First-principles data

Q: What does v2-sregTM give for a neutral nickel monovacancy (V_Ni) (site 1 of 4) in Ti2MoNi9 (space group P4/mmm) (cell size N_atoms = 48)?
A: The density of states within about 0.4 eV of the Fermi energy is 0.986 states/eV per atom.

Task: estimate the r2SCAN+SOC result for a neutral hydrogen interstitial (H_i) in TiNb2Al2 (space group P4/mbm) (cell size N_atoms = 30).
Answer: density of states within about 0.4 eV of the Fermi energy 0.639 states/eV per atom

Q: What does r2SCAN+D3(BJ)-ATM give for Ti4VAl2C3 (space group R-3m)?
A: The density of states within about 0.4 eV of the Fermi energy is 0.351 states/eV per atom.

Q: What does AM05 give for ZrTaAlC (space group P6_3mc)?
A: The density of states within about 0.4 eV of the Fermi energy is 0.322 states/eV per atom.

Task: estimate the DFT-PBEsol result for Mo substituting for Hf (site 2 of 3) in Hf3Ti3C2N4 (space group P3m1) (1 in 12).
Answer: density of states within about 0.4 eV of the Fermi energy 0.301 states/eV per atom

In experiments on UPTe (I4/mmm), the ordered moment is 1.44 μB (for U, 4.2 K, neutron powder diffraction).
Task: estimate the v2-sregTM result for UPTe (space group I4/mmm).
Answer: density of states within about 0.4 eV of the Fermi energy 1.232 states/eV per atom, spin polarisation in the vicinity of the Fermi level 67.94 % and largest atomic spin magnetic moment 1.793 Bohr magnetons

Task: estimate the DFT (r2SCAN) result for YZrHCl (space group R3m).
Answer: density of states within about 0.4 eV of the Fermi energy 0.850 states/eV per atom

Task: estimate the HISS+SOC result for a neutral native silicon interstitial (Si_i) in LaYAuSi3 (space group Fmmm) (cell size N_atoms = 24).
Answer: density of states within about 0.4 eV of the Fermi energy 0.228 states/eV per atom